HSE06@PBE run on Sn₃N₄ [P31c, trigonal] finished: computed smallest direct gap = 1.460 eV; vs lab value: Sn3N4 (Fd-3m): band gap 1.6 eV (powder, soft X-ray absorption and emission spectroscopy)
vdW-DF-cx run on WS2 [P63/mmc], +1% biaxial strain in the (0001) plane finished: computed smallest direct gap = 1.724 eV; vs lab value: WS2 (P63/mmc): smallest direct gap 1.97 eV (roughly, as the A exciton's energy, at an unstated temperature, by spectroscopic ellipsometry, on exfoliated multilayer flakes)
PBE0 run on zincblende GaN [F4̄3m, cubic] finished: computed smallest direct gap = 3.577 eV; vs lab value: band gap 3.3 eV (cubic)
HSE06@PBE run on ordered Ga₀.₆₂₅Al₀.₃₇₅N [P3m1, trigonal] finished: computed smallest direct gap = 3.826 eV
HSE06@PBE run on ordered Ga₀.₅Al₀.₅Sb [Pmc2₁, orthorhombic] finished: computed smallest direct gap = 1.048 eV
HSE06 hybrid DFT run on Nb2O5 [Pbam], +1% uniaxial strain along [010], other dimensions held finished: computed smallest direct gap = 4.054 eV; vs lab value: unstrained Nb2O5 (orthorhombic T-phase, Pbam): band gap 3.42 eV (powder, UV-vis spectroscopy)
DFT (PBE) run on wurtzite ZnS finished: computed smallest direct gap = 2.078 eV; vs lab value: band gap 3.91 eV (2H, 2 K, gap at Gamma)
HSE06 hybrid DFT run on MgAl₂SiO₆ [P6̄m2, hexagonal] finished: computed smallest direct gap = 2.974 eV
GW (G0W0 from PBEsol) run on CuPt-ordered GaP₀.₅As₀.₅ finished: computed smallest direct gap = 1.786 eV; vs lab value: GaP0.5As0.5 (alloy, F-43m): smallest direct gap 2.04 eV (polycrystal, 1e+17 carriers per cm³, 300 K, electroreflectance)
HSE06@PBE run on Hf₂SnPtS₈ [P2/m, monoclinic], uniaxial strain ε = -0.8% along [100] finished: computed smallest direct gap = 1.585 eV
PBE0@PBE run on ordered In₀.₅Al₁.₅O₃ [R3, rhombohedral] finished: computed smallest direct gap = 5.991 eV
MS2 run on ordered Ge₀.₂₅Si₀.₇₅C [P3m1, trigonal], -0.75% (0001) biaxial strain finished: computed smallest direct gap = 3.621 eV
GW (G0W0 from PBE) run on stishovite (SiO₂), uniaxial strain ε = +1.2% along [110] finished: computed smallest direct gap = 7.665 eV; vs lab value: unstrained SiO2 (P42/mnm): optical gap 8.75 eV (single crystal, 290 K, optical absorption threshold)
HSE06 hybrid DFT run on Mg3SeTe2 [P3m1] finished: computed smallest direct gap = 2.647 eV
GW (G0W0 from PBEsol) run on vacancy-ordered double perovskite Rb₂TeCl₆ finished: computed smallest direct gap = 4.337 eV
DFT (PBEsol) run on BiAs₃Se₃Te₃, sheet, using the BiSb₃Se₃Te₃ cell parameters finished: computed smallest direct gap = 0.826 eV
B3LYP run on Ga₂Al₂AsSb₃ [R3m, rhombohedral], uniaxial ε_[0001] = -2.25%, ε_⊥ = 0 finished: computed smallest direct gap = 1.362 eV
r2SCAN meta-GGA run on In6Se5S, sheet, -1% uniaxial strain along a shortest lattice vector finished: computed smallest direct gap = 2.114 eV
PBEsol+D3 run on H₂O [C222₁, orthorhombic] finished: computed smallest direct gap = 6.045 eV; vs lab value: H2O (ice, P63/mmc): optical gap 7.4 eV (ultraviolet absorption edge)
GW (G0W0 from PBE) run on epsilon-FeSi [P213], at 16 GPa (remark: doubtful: the step to a band edge, which was taken from another method's bands, may not hold here) finished: computed smallest direct gap = 0.188 eV; vs lab value: FeSi (cubic FeSi (B20), P213) at ambient pressure: smallest direct gap 0.07 eV (single crystal, 7 K, spectroscopic ellipsometry)
GLLB-SC run on Bi₂O₃ [P3̄m1, trigonal] finished: computed smallest direct gap = 2.972 eV; vs lab value: Bi2O3 (β, tetragonal, P-421c): band gap 2.58 eV
B3LYP run on BAlN2 [P3m1] finished: computed smallest direct gap = 6.791 eV
HSE06 hybrid DFT run on CaFBr [P4/nmm, tetragonal], using the CaFCl cell parameters finished: computed smallest direct gap = 6.042 eV
PBE0@PBE run on Al₂S₃ [Cc, monoclinic], (001) plane strained biaxially by -4.5%, remaining dimensions unchanged finished: computed smallest direct gap = 4.580 eV; vs lab value: unstrained Al2S3 (α, P61): band gap 4.1 eV (300 K)